## rhombohedral Hf3Ge3N8 (space group R-3m, rhombohedral), (11-20) plane strained biaxially by +1.5%
r²SCAN results
computed Eg (direct): 2.022 eV

## hexagonal Ta3IrGa5 (space group P-62m, hexagonal)
PET-OMat-S (machine-learned potential) results
cell volume per atom: 16.2 A^3/atom

## hexagonal LiBa2CuP2 (space group P-6m2, hexagonal)
MVS results
reciprocal of the direction-averaged inverse hole effective mass: 0.268 m₀

## tetragonal TaFe2Rh (space group I4/mmm, tetragonal), lattice fixed to that of CrFe2Rh
BEEF-vdW results
computed band gap: 0.00 eV

## B20 nickel monosilicide
DFT-LDA results
remark: doubtful: the average over energy may be far from the value at the Fermi level itself, and can even change the other way
density of electronic states g(E) within roughly 0.2 eV on either side of the Fermi level: 0.322 states/eV per atom

## orthorhombic InGa5NPBi4 (space group Pmm2, orthorhombic)
GGA-PBEsol results
formation energy per atom: 0.03 eV per atom

## rhombohedral ZnCd3Te4 (space group R3m, rhombohedral)
GGA-PBEsol results
remark: doubtful
mean high-frequency relative permittivity: 9.156
zero-frequency electronic refractive index (directional average): 3.026

## rhombohedral CdMg3STe3 (space group R3m, rhombohedral)
MS0 results
average electron effective mass: 0.21 m₀

## NiAs-type magnesium telluride (space group P63/mmc, hexagonal)
GGA-PBEsol results
cell volume per atom: 25.8 A^3/atom
expt.: MgTe (P63mc): volume = 33.00 Å³/atom (diffraction)

## monoclinic In2Sc3N5 (space group C2/m, monoclinic)
GGA-PBEsol results
formation energy per atom: -1.13 eV per atom

## cubic aluminum vanadate (AlVO4) (space group F-43m, cubic)
PET-OMAD-S (machine-learned potential) results
aggregate compressional wave velocity VP: 8.225 km s⁻¹
polycrystalline transverse sound velocity: 3.466 km s⁻¹
θD from elastic constants: 422.4 K

## tetragonal Sr2AgAl (space group P4/mmm, tetragonal)
r²SCAN results
cell volume per atom: 30.3 A^3/atom

## tetragonal LaCuMnGe2 (space group I-4m2, tetragonal)
PBEsol+DMFT results
computed band gap: 0.00 eV

## monoclinic Fr4AgAu3S4 (space group C2/m, monoclinic)
GGA-PBEsol results
bulk elastic modulus: 11 GPa

## hawleyite (cadmium sulfide)
PBEsol+D3(BJ) results
remark: doubtful
εs: 9.5
expt.: CdS (P63mc): static permittivity = 9.12

## K2TeBr4I2 (space group I4/m)
HISS results
computed Eg (direct): 3.007 eV
reciprocal of the direction-averaged inverse hole effective mass: 0.960 m₀
modulus of rigidity (Hill average): 4.47 GPa
polycrystalline Young's modulus (Hill): 11.40 GPa
C11: 12.23 GPa
C12: 3.64 GPa

## RbKNb2O6 (space group R3m)
GGA-PBEsol results
formation energy per atom: -2.57 eV per atom

## tetragonal SrMg2La (space group P4/mmm, tetragonal)
r²SCAN results
ρλ along the c-axis: 32.70 10⁻¹⁶ Ω m²

## BaCa2Se2S (space group Imm2)
r²SCAN+SOC results
cell volume per atom: 28.8 A^3/atom

## monoclinic SnZr2S2Se4 (space group C2, monoclinic)
optB88-vdW results
formation energy per atom: -1.15 eV per atom

## rhombohedral Rb4SSe (space group R-3m, rhombohedral)
GGA-PBEsol results
min. optical phonon freq. at Γ (imag. as negative): 43.93 cm-1
mean high-frequency relative permittivity: 3.342
average lattice thermal conductivity at 300 K: 1.614 W/m-K
lattice contribution to the thermal conductivity normal to the c axis at 300 K: 1.611 W/m-K
phonon thermal conductivity along the c-axis at 300 K: 1.620 W/m-K
orientation-averaged phonon thermal conductivity at 300 K for isotopically pure material: 1.619 W/m-K

## rhombohedral Lu2Sc2InN5 (space group R3m, rhombohedral)
r²SCAN results
density: 8.368 g cm⁻³
average nearest-neighbor distance ⟨dNN⟩: 2.303 Å
a-axis lattice constant: 3.284 Å
cell length c: 39.82 Å
average distance from the Lu site to its 6 nearest neighbors: 2.338 Å

## orthorhombic V6Mo3Ti2Cr (space group Immm, orthorhombic)
GGA-PBEsol results
aggregate compressional wave velocity VP: 5.897 km s⁻¹
polycrystalline transverse sound velocity: 2.379 km s⁻¹
θD from elastic constants: 334.1 K

## trigonal Ge2Bi2S5 (space group P-3m1, trigonal)
rVV10 results
bulk elastic modulus: 44 GPa